Calculated properties

Q: What does rVV10 give for 1T-NbTe2 [P-3m1, no. 164] (-1.5% uniaxial strain along [1-100]) (remark: without LO-TO splitting)?
A: The maximum zone-center phonon frequency (no LO-TO splitting) is 246 cm⁻¹.
Experiment gives unstrained NbTe2 (monoclinic distorted 1T, C2/m) a highest zone-centre phonon of 254.1 cm⁻¹ (Raman spectroscopy).

Q: What does PBEsol give for orthorhombic Mo3AlGa2Sb3 [Fmm2, no. 42] (-1.6% biaxial strain in the (100) plane) (remark: without LO-TO splitting)?
A: The maximum zone-center phonon frequency (no LO-TO splitting) is 344 cm⁻¹.

Task: estimate the PET-MAD-S 1.6+D3(BJ) (machine-learned potential) result for trigonal Sc2H2ClBr3 [P3m1, no. 156] (remark: without LO-TO splitting).
Answer: maximum zone-center phonon frequency (no LO-TO splitting) 1111 cm⁻¹

Q: What does PBEsol give for orthorhombic Ca2PdO4 [Cmmm, no. 65] (remark: without LO-TO splitting)?
A: The maximum zone-center phonon frequency (no LO-TO splitting) is 530 cm⁻¹.

Q: What does PBEsol give for cubic HfCuSn [F-43m, no. 216] (remark: without LO-TO splitting)?
A: The maximum zone-center phonon frequency (no LO-TO splitting) is 204 cm⁻¹.

Q: What does PBEsol give for trigonal In2AlSb3 [P3m1, no. 156] (on the lattice of In2GaSb3) (remark: without LO-TO splitting)?
A: The maximum zone-center phonon frequency (no LO-TO splitting) is 311 cm⁻¹.

Task: estimate the MACE-MPA-0 (machine-learned potential) result for cubic Rh2ZnAl [Fm-3m, no. 225] (remark: without LO-TO splitting).
Answer: maximum zone-center phonon frequency (no LO-TO splitting) 280 cm⁻¹

Task: estimate the PBEsol result for rhombohedral KNaLiP [R3m, no. 160] (remark: without LO-TO splitting).
Answer: maximum zone-center phonon frequency (no LO-TO splitting) 339 cm⁻¹

Task: estimate the Stillinger-Weber (force field) result for hexagonal Cd2HgS3 [P6_3mc, no. 186] (remark: without LO-TO splitting).
Answer: maximum zone-center phonon frequency (no LO-TO splitting) 376 cm⁻¹

Task: estimate the PBEsol result for tetragonal Rh2CuAl4 [P4/mmm, no. 123] (remark: without LO-TO splitting).
Answer: maximum zone-center phonon frequency (no LO-TO splitting) 348 cm⁻¹

Q: What does PBEsol give for n = 3 Ruddlesden–Popper Sr4Ti3O10 (+1% biaxial strain in the (001) plane, other dimensions held) (remark: without LO-TO splitting)?
A: The maximum zone-center phonon frequency (no LO-TO splitting) is 725 cm⁻¹.

Q: What does PBEsol give for tetragonal LaMgAsO [P4/nmm, no. 129] (remark: without LO-TO splitting)?
A: The maximum zone-center phonon frequency (no LO-TO splitting) is 414 cm⁻¹.

Task: estimate the PBEsol result for orthorhombic ordered Ga0.25Al0.75As0.25Sb0.75 [Amm2, no. 38] (at 1 GPa) (remark: without LO-TO splitting).
Answer: maximum zone-center phonon frequency (no LO-TO splitting) 350 cm⁻¹

Q: What does SevenNet-0 (machine-learned potential) give for trigonal PtPbBiO6 [P312, no. 149] (+2.4% biaxial strain in the (0001) plane, other dimensions held) (remark: without LO-TO splitting)?
A: The maximum zone-center phonon frequency (no LO-TO splitting) is 503 cm⁻¹.

Task: estimate the PBEsol result for tetragonal MoNi2Al [P4/mmm, no. 123] (+3% shear strain between [110] and [001]) (remark: without LO-TO splitting).
Answer: maximum zone-center phonon frequency (no LO-TO splitting) 340 cm⁻¹

Task: estimate the HISS result for cubic Ca4Co [Pm-3m, no. 221] (remark: without LO-TO splitting).
Answer: maximum zone-center phonon frequency (no LO-TO splitting) 188 cm⁻¹

Q: What does HSE06 give for tetragonal ZrAg2 [I4/mmm, no. 139] (on the lattice of YAg2) (remark: without LO-TO splitting)?
A: The maximum zone-center phonon frequency (no LO-TO splitting) is 143 cm⁻¹.

Q: What does r2SCAN give for tetragonal B2PSb [P-4m2, no. 115] (remark: without LO-TO splitting)?
A: The maximum zone-center phonon frequency (no LO-TO splitting) is 711 cm⁻¹.

Task: estimate the r2SCAN result for tetragonal Pt2CuAl [I4/mmm, no. 139] (remark: without LO-TO splitting).
Answer: maximum zone-center phonon frequency (no LO-TO splitting) 282 cm⁻¹

Task: estimate the rev-vdW-DF2 result for rhombohedral GaAlO3 [R3m, no. 160] (remark: without LO-TO splitting).
Answer: maximum zone-center phonon frequency (no LO-TO splitting) 716 cm⁻¹

Task: estimate the r2SCAN result for TiS2 [P42/mnm] (remark: without LO-TO splitting).
Answer: maximum zone-center phonon frequency (no LO-TO splitting) 404 cm⁻¹

Task: estimate the rVV10 result for triclinic AuSCl [P-1, no. 2] (remark: without LO-TO splitting).
Answer: maximum zone-center phonon frequency (no LO-TO splitting) 406 cm⁻¹

Task: estimate the SevenNet-l3i5 (machine-learned potential) result for tetragonal LaHg3Al [I4mm, no. 107] (remark: without LO-TO splitting).
Answer: maximum zone-center phonon frequency (no LO-TO splitting) 269 cm⁻¹

Task: estimate the PBEsol result for tetragonal Ra2SrHf2O7 [I4/mmm, no. 139] (remark: without LO-TO splitting).
Answer: maximum zone-center phonon frequency (no LO-TO splitting) 737 cm⁻¹

Q: What does HISS give for V5Cr [P4/mmm] (remark: without LO-TO splitting)?
A: The maximum zone-center phonon frequency (no LO-TO splitting) is 296 cm⁻¹.

Task: estimate the PBEsol result for monoclinic ordered MgSe0.75Te0.25 [Cm, no. 8] (remark: without LO-TO splitting).
Answer: maximum zone-center phonon frequency (no LO-TO splitting) 304 cm⁻¹

Task: estimate the r2SCAN result for orthorhombic ordered Cd0.5Zn0.5S0.75Se0.25 [Cmm2, no. 35] (+3.6% uniaxial strain along [010]) (remark: without LO-TO splitting).
Answer: maximum zone-center phonon frequency (no LO-TO splitting) 290 cm⁻¹

Task: estimate the PBEsol result for tetragonal LaScGa2 [P4/mmm, no. 123] (-1% uniaxial strain along [001]) (remark: without LO-TO splitting).
Answer: maximum zone-center phonon frequency (no LO-TO splitting) 202 cm⁻¹

Task: estimate the PBEsol result for orthorhombic Al3PAs2 [Imm2, no. 44] (+1.5% biaxial strain in the (001) plane) (remark: without LO-TO splitting).
Answer: maximum zone-center phonon frequency (no LO-TO splitting) 410 cm⁻¹

Q: What does HISS give for AgCuBr6 [R-3] (remark: without LO-TO splitting)?
A: The maximum zone-center phonon frequency (no LO-TO splitting) is 206 cm⁻¹.

Task: estimate the Stillinger-Weber (force field) result for Cd4HgSeTe4 [I-4] (-2.4% uniaxial strain along [110]) (remark: without LO-TO splitting).
Answer: maximum zone-center phonon frequency (no LO-TO splitting) 232 cm⁻¹

Q: What does PBEsol give for cubic Zr3MnO [Pm-3m, no. 221] (-3% uniaxial strain along [110], other dimensions held) (remark: without LO-TO splitting)?
A: The maximum zone-center phonon frequency (no LO-TO splitting) is 606 cm⁻¹.